Formula  Symmetry  lab value  Functional  Result
Be3Co2Sc  P6/mmm  -  DFT (PBEsol)  calculated energy band gap 0.0 eV
Y2GeI2  R-3m  -  vdW-DF3-opt2  magnetic moment 0.0 Bohr magnetons per atom
LaGaAl  P-6m2  -  DFT (PBEsol)  Allen–Dynes logarithmic average frequency 11.8 meV; clean-limit London penetration depth 66 nm; ξ_clean 419 nm; spread of SC gap Δ(k) over the FS 32 %; λ × mean-squared phonon energy 118 meV²
TlRbCl  Pmma  -  r2SCAN+rVV10  density 5.79 g/cm³; cohesive energy per atom 2.92 eV atom⁻¹; DOS at the Fermi level 0.184 per eV per atom
ZrRb2O3  Cmcm  -  r2SCAN+rVV10  mh* along the heaviest direction 33.11 m_e; splitting between the top two valence bands at the VBM 0.22 eV; minimum interband spacing to the next-higher band over near-edge electron states 0.89 eV; minimum splitting between the top two valence bands near the VBM 0.04 eV
GaNiNb4  P4/mcc  -  DFT (r2SCAN)  formation energy per atom -0.2 eV atom⁻¹
BaNa4Te2  R3m  -  r2SCAN+rVV10, for the best-conducting or the mean polarisation  ħω_p of the lowest plasmon (most conductive polarisation or polarisation average) 1.49 eV
V3ScO9  R32  -  r2SCAN, of the electrons alone, at long wavelengths  refractive index 1.882; linear birefringence 0.081
ScB2C2  Pbcn  ScB2C2 (Pbam): density 3.35 g/cm³ (from unit cell)  DFT (r2SCAN)  density 3.05 g/cm³; decomposition energy (negative if stable) 90 meV per atom; cohesive energy per atom 6.78 eV atom⁻¹; DOS at the Fermi level 0.26 per eV per atom
Sn3Ba  P63/mmc  resistivity 200 μΩ cm (single crystal, 300 K, four-probe)  DFT (r2SCAN)  electron-phonon resistivity at 300 K 41 μΩ cm
ZrSc3C3  Amm2  -  r2SCAN+rVV10  largest site-resolved magnetic moment 0.07 μB; magnetization 0.11 T; absolute DOS spin polarization at EF 34 %
RhLuC2  Amm2  -  DFT (r2SCAN)  density 9.88 g/cm³; decomposition energy (negative if stable) 128 meV per atom; cohesive energy per atom 6.63 eV atom⁻¹; DOS at the Fermi level 0.19 per eV per atom